Within r²SCAN, Ir2Mn (Cm, No. 8) is found to have a ΔHf of -0.3 eV per atom. Within r²SCAN, Hf4O16SbZr3 (P1, No. 1) is found to have a ΔHf of -3.4 eV per atom. Within r2SCANh, PbCd15Ge16N32 (P1) is found to have a ΔHf of -0.1 eV per atom. Within r²SCAN, L21 AlFeNi2 is found to have a ΔHf of -0.3 eV per atom. Bi2O4Zn (P4/ncc, No. 130) was studied in HSE06, where its ΔHf equals -1.2 eV per atom. Within r²SCAN, FeNiAl2 (R-3m) is found to have a ΔHf of -0.4 eV per atom. When AlFe0.5Ni0.5 (alloy, Pm-3m) is measured, the formation enthalpy is -89 kJ/mol (high-temperature direct synthesis calorimetry). Within r²SCAN, B4HfMg (Immm, No. 71) is found to have a ΔHf of -0.6 eV per atom. FIrO15Pt7 (R3, No. 146) was studied in B3LYP, where its ΔHf equals -0.5 eV per atom. Within r²SCAN, Cu7Al (Fm-3m) is found to have a ΔHf of -0.1 eV per atom. AgCuNb (P4/nmm, No. 129) was studied in r²SCAN, where its ΔHf equals 0.1 eV per atom. SSe4Zn5 (R3m, No. 160) was studied in r²SCAN, where its ΔHf equals -0.9 eV per atom. CoPdPt (P3m1, No. 156) was studied in r²SCAN, where its ΔHf equals -0.1 eV per atom. Within r2SCAN+rVV10, Ga3InTe4 (Pm, No. 6) is found to have a ΔHf of -0.4 eV per atom. BiNb3O10 (P-1, No. 2) was studied in r2SCANh, where its ΔHf equals -2.3 eV per atom. Within HSE06, IrMgO8SbSnZn (P2, No. 3) is found to have a ΔHf of -1.5 eV per atom. Ir3O7 (P21/c) was studied in r²SCAN, where its ΔHf equals -0.8 eV per atom. Fe4BSb2 (I4/mcm) was studied in r²SCAN, where its ΔHf equals 0.0 eV per atom. Mn3N5Ti2 (I4/mmm, No. 139) was studied in r²SCAN, where its ΔHf equals -1.1 eV per atom. Within r2SCAN+rVV10, AgAl5Se6Te2 (P2, No. 3) is found to have a ΔHf of -0.8 eV per atom. Ag5Mg3 (P-4m2, No. 115) (spin-restricted) was studied in r²SCAN, where its ΔHf equals -0.2 eV per atom. AlGaKSe4Tl (I222, No. 23) was studied in HSE06, where its ΔHf equals -1.0 eV per atom. Within r2SCAN+rVV10, CaMgS4Sn (P2/m, No. 10) is found to have a ΔHf of -1.4 eV per atom. Within r²SCAN, AsFe2NiTe2 (Pm, No. 6) is found to have a ΔHf of 0.0 eV per atom. Within r²SCAN, Al2CuGaS5 (C2, No. 5) is found to have a ΔHf of -1.0 eV per atom.